When LiNaSc2Te4 (space group #66) is calculated with r²SCAN+rVV10, the bulk modulus K is 42 GPa.

We ran r2SCAN on the (0 1 0) B2CdIr5MgNi surface (space group #65) and found that its specific surface energy is 1.89 J m-2.

We ran HSE06 on SrTa2O6 (space group Pbcn) and found that its V/N is 13.5 A^3/atom. Measurements on SrTa2O6 (Pnma) find a volume of 13.12 Å³/atom (diffraction).

We ran HSE06 on Mg2O12Te3Zn (space group #162) and found that its net magnetic moment μ is 0.00 μ_B/atom.

When the (1 1 0) K3OSb surface (space group #2) is calculated with r²SCAN+rVV10, the specific surface energy is 0.38 J m-2.

We ran DD-RSH-CAM with spin-orbit coupling on Cu3PSSe3 (space group #31) and found that its theoretical band gap is 1.53 eV.

We ran r2SCAN on AlMo6Si (space group #200) and found that its theoretical band gap is 0.00 eV.

We ran r2SCAN on Ga3VZn3 (space group #166) and found that its theoretical density is 6.96 g cm⁻³, its energy relative to competing phases is 8 meV/atom, its atomisation energy per atom is 2.63 eV atom⁻¹ and its DOS at the Fermi level is 0.25 per eV per atom.

When KLaMgO6Te (space group #7) is calculated with r2SCAN, the V/N is 12.5 A^3/atom.

When a neutral selenium monovacancy (V_Se) in Ca2SeTe (space group #227) (under selenium-rich conditions) is calculated with r²SCAN+rVV10, the defect formation enthalpy ΔHf is 5.24 eV.

When the (11-22) Mg3Mo4N8 surface (space group #194) is calculated with r2SCAN, the specific surface energy is 1.93 J m-2.

When the (0 0 1) Br8Cl6H8N2S20ThW6 surface (space group #2) (against: water) is calculated with r²SCAN+rVV10 (remark: from the mean of two faces 0.6 eV apart), the ionisation potential from a semi-local functional is 5.50 eV and the E_vac − E_CBM (semilocal DFT) is 3.06 eV.

We ran r2SCAN on BaRhSi (space group P213) and found that its bulk modulus K is 73 GPa.

When YTh2GeSi4 (space group Cmcm) is calculated with HSE06, the net magnetic moment μ is 0.00 μ_B/atom.

When C41Si39 (space group #6) is calculated with HSE06, the net magnetic moment μ is 0.00 μ_B/atom.

When Ni2PtCuSi4 (space group Pm) (no spin) is calculated with r2SCAN, the formation energy is -0.36 eV atom⁻¹.